Ca4In2N (calcium indium nitride) [I41/amd] was studied in r²SCAN, where its lattice parameter along the a axis equals 4.905 Å and its c lattice constant equals 28.940 Å. As measured, it has a = 4.911, c = 29.077 Å (powder diffraction). ZnO, layered hexagonal, buckling suppressed by constraint, Mg dopant on 16.7% of cation sites (+3% biaxial strain relative to the wurtzite phase's (0001) plane, one Zn40Mg8O48 SQS cell) was studied in r²SCAN (remark: not checked against measurements), where its unit-cell edge length a equals 3.338 Å and its c-axis lattice constant equals 4.583 Å.